Crystal & Symmetry & System & Functional & Remark & Result & measured \\
\hline
L12 Pt3Ga & Pm-3m & - & PBE & - & N(E) within ~0.2 eV of EF 0.628 states/eV per atom; ⟨vF⟩ 3.546 10⁵ m/s & - \\
AuCu9Sn2 & P3m1 & - & AM05 & doubtful: it includes the strain energy of another functional's geometry & formation energy per atom 0.32 eV atom⁻¹ & - \\
hexagonal MoCu3 & P-6m2 & - & PBEsol & - & calculated energy gap 0.00 eV & - \\
trigonal Ga8Se5S3 & P3m1 & biaxially strained by -1.5% in the (0001) plane & HSE06@PBE & - & calculated energy gap 1.95 eV & - \\
wurtzite InP & P63mc & - & r2SCAN+D4 & - & mean atomic volume 25.5 Å³/atom & InP (F-43m): volume 25.27 Å³/atom (diffraction) \\
monoclinic Y2Bi2Se3Te3 & Cm & biaxially strained by -4.5% in the (100) plane & PBE+D3(BJ) & - & calculated smallest direct gap 0.815 eV & - \\
trigonal ScGe2SbTe5 & P3m1 & - & HSE06 & - & calculated smallest direct gap 0.662 eV & - \\
rock salt AgCl & - & biaxially strained by -1% in the (001) plane & PET-OMat-S (machine-learned potential) & - & elastic strain energy 0.582 meV atom⁻¹; ⟨σ∥⟩ (tension positive) -0.431 GPa & - \\
CdI2-type SnSe2 & - & - & LDA & - & formation energy per atom -0.34 eV atom⁻¹ & formation enthalpy -124.7 kJ/mol (298 K) \\
rhombohedral Sb2Te3 & R-3m & at 8 GPa & PBE+D3(BJ) & - & mean atomic volume 27.5 Å³/atom & Sb2Te3 (R-3m) at ambient pressure: volume 31.97 Å³/atom (302 K, diffraction) \\
tetragonal InHF2 & P4/mmm & -2.4% equibiaxial strain in (001), other strain components zero & HSE06@PBE & - & calculated smallest direct gap 4.167 eV & - \\
orthorhombic Ba2Co3O5 & Immm & - & r2SCAN & - & magnetization M 0.00 μ_B/atom & - \\
trigonal HfZrS4 & P-3m1 & biaxially strained by +4.5% in the (0001) plane & HSE06 & - & calculated smallest direct gap 1.989 eV & - \\
tetragonal RbKCl2 & P4/mmm & - & PET-OMAD-S (machine-learned potential) & - & mean atomic volume 27.7 Å³/atom & - \\
Zn5S2SeTe2 & I-4m2 & - & PBE & doubtful & mean high-frequency relative permittivity 7.752; static refractive index n(0) averaged over directions 2.784 & - \\
ZnGeN2 & R3m & +0.8% biaxial strain in the (0001) plane & LDA & - & elastic strain energy 1.612 meV atom⁻¹; ⟨σ∥⟩ (tension positive) 3.026 GPa & - \\
perovskite KZnF3 & Pm-3m & -1.5% uniaxial strain along [001] & r2SCAN & - & elastic strain energy 1.321 meV atom⁻¹; uniaxial stress (+ tensile, − compressive) -2.003 GPa & - \\
monoclinic Pd3Ni5 & Pm & biaxially strained by +1.2% in the (001) plane & AM05 & - & magnetization M 0.55 μ_B/atom & - \\
monoclinic WMoO6 & P21/m & biaxially strained by -1% in the (001) plane & rev-vdW-DF2 & - & longest W bond length in the first coordination shell 1.990 Å; out-of-plane strain ε⊥ for the (001) orientation 1.646 % & - \\
TiSiO4 & F-43m & at 3 GPa & PBEsol & - & mean atomic volume 20.1 Å³/atom & - \\
hexagonal NaSnSb & P63mc & - & PBE & - & bulk modulus B 22 GPa & - \\
La2YAl3O9 & P-3m1 & - & r2SCAN+rVV10 & - & CBM effective mass 0.52 m0 & - \\
ilmenite NaBiO3 & R-3 & strained +3.6% in shear between [11-20] and [1-100] & PBE+D3 & - & elastic strain energy 2.144 meV atom⁻¹; shear stress τ 1.300 GPa & - \\
trigonal CV2 & P-3m1 & biaxially strained by +1.5% in the (0001) plane & PBEsol & - & out-of-plane strain ε⊥ for the (0001) orientation -0.672 % & - \\